Calculated properties

When Sc2AlIn3N6 (space group C2/m) (+3.38% shear strain between [100] and [010]) is calculated with LDA (remark: doubtful), the effective mass of electrons is 0.24 m_e.
We ran revTPSS on nickel (Ni) (space group Fm-3m) and found that its elastic modulus C12 is 196.8 GPa, its elastic modulus C44 is 160.7 GPa, its maximum local spin moment is 0.673 μB, its isotropic Poisson ratio (VRH) is 0.296, its v_L (polycrystal) is 6.483 km/s and its S-wave velocity of the polycrystalline material is 3.489 km/s. In experiments on Ni (Fm-3m), the C12 is 153 GPa (fcc), the C44 is 122 GPa (single crystal, 298 K, zero magnetic field), the ordered moment is 0.6 μB (for Ni, reduced to saturation at 0 K), the Poisson's ratio is 0.31 (293 K), the longitudinal speed of sound is 5814 m/s (293 K, unmagnetized, hard) and the transverse speed of sound is 3 km/s (isotropic).
We ran PET-OMAD-S (machine-learned potential) on Rb2AgInBr6 (space group Fm-3m) and found that its v_L (polycrystal) is 3.017 km/s, its S-wave velocity of the polycrystalline material is 1.518 km/s and its Debye temperature derived from elastic moduli is 159.6 K.
We ran HSE06@PBE on SiGe2N4 (space group P21/m) and found that its computed minimum vertical band gap is 4.497 eV.
When Ga3AlAs3Sb (space group P3m1) is calculated with MACE-MPA-0 (machine-learned potential), the bulk modulus B_0 is 57 GPa.
We ran r2SCAN on Ga7N4As3 (space group R3m) (remark: doubtful: it includes the strain energy of another functional's geometry) and found that its heat of formation is -0.19 eV atom⁻¹.
When Hf3ZrO8 (space group Pmm2) (-0.5% uniaxial strain along [001]) is calculated with PET-MAD-S 1.6 (machine-learned potential), the atomic volume is 11.1 Å^3/atom.
We ran LDA on VHI (space group P63/mmc) (at 6 GPa) and found that its magnetization M is 1.00 Bohr magnetons per atom.